{"compound": "chalcopyrite AgInTe2", "method": "rMS-RPBEl", "mean atomic volume [Å³/atom]": 34.3, "observed": "volume 33.02 Å³/atom (diffraction)"}
{"compound": "AlPOSe3", "space_group": "P1", "method": "DFT-PBEsol", "total (electronic + ionic) dielectric constant": 8.3}
{"compound": "Zr4IrCu", "space_group": "Cmmm", "method": "MACE-MPA-0 (machine-learned potential)", "remark": "without LO-TO splitting", "highest optical phonon frequency at Γ [1/cm]": 198}
{"compound": "PtPd", "space_group": "P-6m2", "method": "SCAN+rVV10", "calculated band-gap energy [eV]": 0.00}
{"compound": "Rh3Al5", "space_group": "P4mm", "method": "DFT-r2SCAN", "formation energy [eV atom⁻¹]": -0.55}
{"compound": "K3Ag3P2", "space_group": "R-3m", "method": "DFT-PBEsol", "bulk modulus K [GPa]": 29}
{"compound": "MoSiC2", "space_group": "P3m1", "method": "vdW-DF-C09", "DOS within ~0.2 eV of E_F [states/eV per atom]": 0.425}
{"compound": "CsAgSeF6", "space_group": "P312", "system": "keeping the CsKSeF6 lattice", "method": "DFT-HSE06", "calculated direct gap E_g,dir [eV]": 5.517}
{"compound": "MoCoRh5Pb", "space_group": "Pmmm", "method": "DFT (LDA)", "calculated band-gap energy [eV]": 0.00}
{"compound": "Cd3ZnO4", "space_group": "Cmmm", "method": "DFT-HSE06", "calculated band-gap energy [eV]": 0.88, "observed": "Cd3ZnO4 (alloy, Fm-3m): optical gap 2.8 eV"}
{"compound": "BeMgGeTe4", "space_group": "I-4", "method": "DFT-r2SCAN", "m_h* (harmonic average over directions) [m₀]": 0.331}
{"compound": "NaMgBN2", "space_group": "I-4m2", "system": "-0.75% uniaxial strain along [001]", "method": "DFT-PBEsol", "remark": "without LO-TO splitting", "highest optical phonon frequency at Γ [1/cm]": 1685}
{"compound": "InGaAl2N4", "space_group": "Amm2", "method": "DFT (LDA)", "formation energy [eV atom⁻¹]": -1.08}
{"compound": "Zr2Pb2CGe3", "space_group": "Pmm2", "method": "DFT-r2SCAN", "ρ [g/cc]": 6.516, "mean distance to the closest neighbouring atom [Å]": 2.539, "lattice parameter a [Å]": 3.390, "lattice parameter b [Å]": 4.591, "cell length c [Å]": 13.54, "mean distance between the zirconium site and the 4 closest atoms [Å]": 2.565}
{"compound": "4H-ZnS", "space_group": "P63mc", "system": "+2.4% uniaxial deformation along [11-20]", "method": "Stillinger-Weber (force field)", "energy relative to the unstrained structure [meV/atom]": 2.126, "stress along the uniaxial loading direction (positive for tension) [GPa]": 1.561}
{"compound": "Ge5SnS5Te", "space_group": "P3m1", "system": "ε_biax = -3.6% in the (0001) plane", "method": "r2SCAN+rVV10", "remark": "doubtful: it relaxed to a cell whose proportions differ from the given one's by over 8%", "calculated band-gap energy [eV]": 0.00}
{"compound": "InSnS3", "space_group": "P-31m", "method": "HSE06+D3(BJ)", "remark": "without LO-TO splitting", "highest optical phonon frequency at Γ [1/cm]": 367}
{"compound": "Sr4PbTeSe4", "space_group": "I4/m", "method": "r2SCAN+rVV10", "mean atomic volume [Å³/atom]": 31.4}
{"compound": "SrPdAs", "space_group": "P63/mmc", "method": "DFT-r2SCAN", "mean atomic volume [Å³/atom]": 23.7}
{"compound": "In2Ga2AsP3", "space_group": "R3m", "method": "DFT-r2SCAN", "minimum optical phonon frequency ω_min at the Γ point (imaginary modes negative) [1/cm]": 44.42}
{"compound": "Al4BP5", "space_group": "R3m", "method": "DFT-HSE06", "calculated band-gap energy [eV]": 1.88}
{"compound": "B2NP", "space_group": "P3m1", "system": "ε_biax = +1% in the (10-10) plane", "method": "DFT-r2SCAN", "calculated direct gap E_g,dir [eV]": 0.994}
{"compound": "BaAg2SnS4", "space_group": "I222", "method": "DFT-r2SCAN", "mean atomic volume [Å³/atom]": 25.4, "observed": "volume 24.78 Å³/atom (diffraction)"}
{"compound": "Na2SiTeO6", "space_group": "R3", "method": "DFT (LDA)", "calculated band-gap energy [eV]": 3.34}